Simulation summary

TiNbGaC (space group R-3m) by r²SCAN → volume 14 Å³/atom
Zn3In2S6 (space group P3m1) by r2SCAN+rVV10 → volume 21 Å³/atom; vs observed: volume 22.29 Å³/atom (diffraction)